formula, symmetry, functional, result, measured
Rh2VSn, I4/mmm, optB88-vdW, spin magnetic moment μ_S on the vanadium atom 1.14 μB, -
barium manganese tetrafluoride, Cmc2_1, revTPSS, E_form -3.1 eV/atom, -
CeRh3, Pm-3m, vdW-DF2, cell volume per atom 19 A^3/atom, volume = 16.28 Å³/atom (diffraction)
uvarovite (Ca3Cr2Si3O12), -, PBE0, E_form -3.0 eV/atom, "formation enthalpy = -6034.6 kJ/mol (uvarovite, 298 K)"